According to r2SCAN, KAs (001) (P212121) (17.3-Å-thick slab) has an electron affinity of 0.84 eV.
According to r2SCAN, ordered In0.5Ga0.5Sb (010) (Pmn21) (18.0-Å-thick slab) has an electron affinity of 4.07 eV.
At the PBEsol level, NpRu2Si2 (100) (I4/mmm) (4.1-Å-thick slab) shows a surface energy of 2.29 J/m².
At the HSE06 level, a Re_{Ge} center in Cu2ZnGeTe4 (I-42m) (site fraction 1/5) shows a theoretical widest gap near the Fermi level of 0.344 eV and a theoretical gap between filled and empty levels of 0.000 eV.
According to r2SCAN, a neutral Se_{Ge} center in Y6Ge2As3Se (P-1) (36-atom host supercell, chemical potentials taken from the elemental phases) has a formation energy of -3.45 eV.
According to r2SCAN, Au substituting for Pd in Ba4Pd3 (I-43d) (1 in 12) has a substitution energy of -0.39 eV.
At the HSE12s level, the (11-20) surface of KCuTe (P63/mmc) (8.8 Å film) (remark: doubtful: it includes the strain energy of another functional's geometry) shows a surface energy of 0.34 J/m².
According to MS1, MgCd3S3Se (010) (Cm) (10.3-Å-thick slab) has an ionization potential of 6.12 eV.
According to WC, the (11-20) surface of MgCN2 (P63/mmc) (4.9 Å film) (remark: doubtful: it includes the strain energy of another functional's geometry) has a surface energy of 0.97 J/m².
According to LAK, an In_{Ge} center in germanium disulphide (I-42d) (site fraction 1/16) (remark: doubtful: it includes the strain energy of another functional's geometry) has a substitution energy of 0.68 eV.
According to PBEsol, a Mo_{Ta} center in lithium metatantalate (Cmcm) (site fraction 1/6) (remark: doubtful) has a substitution energy of 3.16 eV.
At the r2SCAN+rVV10 level, a neutral Pb-on-Fe antisite (site 2 of 2) in PbFe2P4O14 (P-1) (42-atom cell, from the pure elements) (remark: not the ground state) shows a formation energy of 3.06 eV.
At the PBEsol level, V2Co3Ni (C2) shows a density of states within about 0.4 eV of the Fermi level of 1.346 states/eV per atom, a spin polarisation near the Fermi level of -22.32 %, a largest spin moment on one atom of 0.759 μB and an energy of mixing from VNi2 and VCo2 in the Immm structure of 10.36 meV/atom.
Experimentally, Co2FeSi (Fm-3m) has an ordered moment of 2.6 μB (L2_1 full Heusler, for Fe, 300 K, XMCD at L2). According to r2SCAN, L21 Co2FeSi has a density of states within about 0.4 eV of the Fermi level of 0.349 states/eV per atom, a spin polarisation near the Fermi level of -20.63 % and a largest spin moment on one atom of 3.081 μB.
According to PBEsol+D3(BJ), Au substituting for Cu in Ca4Cu (Pm-3m) (1 in 8) (remark: doubtful) has a density of states within about 0.4 eV of the Fermi level of 1.058 states/eV per atom.
At the HSE06 level, Sc3Zn2Ga (P4/mmm) shows a density of states within about 0.4 eV of the Fermi level of 0.500 states/eV per atom.
At the BEEF-vdW level, the (110) surface of CoGaGe (F-43m) (5.9 Å film) (remark: doubtful) shows a density of states within about 0.2 eV of the Fermi level of 0.875 states/eV per atom.
According to WC, Na2Cd2AsP (P-4m2) has a volume of 22.3 Å³ per atom.
According to HSEsol, the (10-10) facet of calcium-intercalated graphite (CaC6) (5.0-Å-thick slab) (remark: doubtful) has a density of states within about 0.2 eV of the Fermi level of 0.216 states/eV per atom.
According to r2SCAN, GdPd2Si3 (P6/mmm) has a density of states within about 0.4 eV of the Fermi level of 0.368 states/eV per atom, a spin polarisation near the Fermi level of -1.30 %, a shear modulus (Hill average) of 37.52 GPa, a Young's modulus (Hill average) of 103.1 GPa, an elastic constant C11 of 181.9 GPa and an elastic constant C12 of 122.5 GPa.
At the PBEsol level, Ga2SnBi2 (101) (I4/mmm) (7.5-Å-thick slab) shows a theoretical band gap of 0.00 eV.
According to r2SCAN, Bi4Y3InO12 (P1) has a median energy of the optical transitions of 6.872 eV and an energy of mixing from BiInO3 and BiYO3 in the Pna21 structure of 3.504 meV/atom.
At the PBEsol level, BaPb3 (R-3m) shows a density of states within about 0.4 eV of the Fermi level of 0.512 states/eV per atom.
According to MACE-MPA-0 (machine-learned potential), Ta2Pd (Fmmm) has a shear modulus (Hill average) of 57.12 GPa, a Young's modulus (Hill average) of 155.9 GPa, a Poisson's ratio (Hill average) of 0.365, a longitudinal speed of sound in a polycrystal of 4.211 km/s, a transverse speed of sound in a polycrystal of 1.943 km/s and an elastic Debye temperature of 252.8 K.
According to HSE06, Mg2NiSi (10-10) (P63/mmc) (10.6-Å-thick slab) has a theoretical band gap of 0.00 eV.
According to PBEsol, SrCuGaSi2 (I-4m2) has a formation energy of -0.36 eV per atom.
According to r2SCAN, Mg3Sc3Pd2Au (P-62m) has a formation energy of -0.62 eV per atom.
At the MACE-MPA-0 (machine-learned potential) level, LaAuO (R-3m) shows a volume of 21.5 Å³ per atom.
According to r2SCAN+SOC, an Au_{Pd} center (site 2 of 5) in ScPd14Zn (P4/mmm) (3.57% Au substitution) has a density of states within about 0.4 eV of the Fermi level of 0.981 states/eV per atom.
At the SevenNet-0 (machine-learned potential) level, a neutral Mg_{Y} center in Mg5Y (R32) (24-atom cell, Mg-rich growth conditions) shows a formation energy of -0.04 eV.
According to vdW-DF3-opt1, Sc6N5 (110) (C2/m) (13.6-Å-thick slab) (remark: doubtful: it includes the strain energy of another functional's geometry) has a surface energy of 2.30 J/m².
According to r2SCAN, the (100) surface of Na3Tl2Br5 (C2/m) (18.9 Å film) has a surface energy of 0.23 J/m².